Computed values

CrSBr [Pmmn, orthorhombic], ferromagnetic order by LDA+U => magnetic moment 1.0 μB/atom; vs expt.: CrSBr (orthorhombic layered van der Waals, Pmmn): saturation moment per atom = 0.9167 μB (single crystal, in a saturating field, magnetization)
lead zirconium tin oxide Pb2ZrSnO6 [P4mm, tetragonal], -3.6% [001] uniaxial strain by HSE06@PBE => calculated E_g 3.4 eV
sodium copper cadmium telluride NaCuCdTe2 [P-4m2, tetragonal] by DFT-PBEsol => calculated E_g 0.3 eV
zinc telluride ZnTe by PET-OMAD-S (machine-learned potential) => cell volume per atom 28 A^3/atom; vs expt.: volume = 28.22 Å³/atom (diffraction)
tungsten molybdenum oxide WMoO6 [Amm2, orthorhombic], shear strain of +2.4% between the [100] and [010] directions by HSE06@PBE => calculated E_g 2.9 eV
wurtzite CdSe [P63mc] by DFT-PBE (remark: without LO-TO splitting) => highest Γ-point phonon frequency 174 cm^-1
Sn2S2SeTe [P3m1, trigonal], -1% [0001] uniaxial strain by revPBE+D3(BJ) => electronic DOS in a window of about ±0.4 eV centered on the Fermi energy 0.256 states/eV per atom
zinc mercury iodide ZnHgI4 [P-4m2, tetragonal], -0.8% [100] uniaxial strain by r2SCAN+rVV10 => cell volume per atom 38 A^3/atom